B₄Mn₃Mo [Pm] by r²SCAN => shear modulus 180 GPa, Young's modulus 425 GPa
MgSTeZn [P3m1], (101̄0) slab by r2SCAN+rVV10 => surface energy 0.51 J/m2
BiO₄Zr [P2/c] by r²SCAN => net magnetic moment 0.00 μB/atom
AlFe₃Ga [R3̄m] by r²SCAN => net magnetic moment 1.29 μB/atom
B₁₀Ba₂O₁₇ [P1̄] by HSE => calculated least direct gap 7.72 eV
Ba2LaCu4O8 [Cmmm] by r²SCAN => net magnetic moment 0.00 μB/atom
WTc2P12 [C2/c] by HSE => calculated least direct gap 0.73 eV, calculated band gap with spin-orbit coupling 0.32 eV
Al₂O₁₂Si₄ [P1̄] by r2SCAN+rVV10 => net magnetic moment 0.00 μB/atom
BaGeO₆Te [P6̄c2] by HSE => volume 14.6 Å³/atom
Nb3MoO8 [Cm] by r2SCAN+U+rVV10 => volume 13.8 Å³/atom
Sc2BiTe [P-6m2] by r2SCAN+rVV10 => volume 26.4 Å³/atom
NbTc2As [Fm-3m] by r²SCAN => formation energy -0.23 eV/atom
Ba4ZnO [Cmcm], (310) surface by r²SCAN => work function 2.28 eV
CdPdPr [P6̄2m], (101̄0) slab by r²SCAN => surface energy 1.09 J/m2
GdBCO (Ba₂Cu₃GdO₇), ion: O, by: vacancy, directions: 3 by r2SCAN+U (on a learned potential's structures, which DFT didn't relax again where its forces were small, with any size correction from that potential's own relaxations) (remark: here with no correction for the supercell's size) => migration barrier for O by vacancies in all three directions 1.99 eV
Ca2NiN2 [I4/mmm] by r²SCAN => net magnetic moment 0.00 μB/atom
Ba2Sb3 [P21/c] by r2SCAN+rVV10 => net magnetic moment 0.00 μB/atom
Al₄Co₅Fe [R3̄m] by r²SCAN => bulk modulus 186 GPa
Mg₃O₈V₂ [Cmce] by r2SCAN+rVV10 => depth of the self-trapped hole's level 1.66 eV, hole self-trapping energy 0.582 eV
Hg2SeS [P-4m2], (102) surface by r2SCAN+rVV10 => surface energy 0.31 J/m2
MnRh₂Sc [P4/mmm] by r²SCAN => bulk modulus 159 GPa
Sn₁₅TaTe₁₆ [R3m] by r2SCANh => calculated band gap 0.26 eV
LaNi₈P₂ [C2/m] by r²SCAN => density 8.10 g/cm³, energy above competing phases 32 meV/atom, cohesive energy 4.84 eV/atom, states at Fermi level 0.59 per eV per atom
Pd₃Se₄ [C2/m], (100) slab by RPBE => work function 5.21 eV
BeCd₁₅O₁₆ [Im3̄m], nonmagnetic calculation by HSE => calculated band gap 0.82 eV
MnGa11Se30 [P1] by r2SCAN+rVV10 => shear modulus 14 GPa, Young's modulus 35 GPa
cubic BaO₃Zr [Pm3̄m] by HSE => calculated band gap 4.69 eV; vs experimental value: band gap = 5.0 eV (perovskite, powder, optical spectroscopy)
CaO₅SiSn [C2/c] by HSE => calculated band gap 5.35 eV
Co₂GaGe₂ [P3̄m1] by GGA-PBEsol => net magnetic moment 0.00 μB/atom
Mg₃Pt₂Sc₃ [P6̄2m] by r²SCAN => bulk modulus 84 GPa
Ba₂O₆WZn [Fm3̄m] by r²SCAN => depth of the self-trapped electron's level 1.32 eV, electron self-trapping energy 0.43 eV, self-trapping energy of an electron on a metal or metalloid 0.43 eV
Cu [Fm-3m], no spin by r²SCAN => formation energy 0.00 eV/atom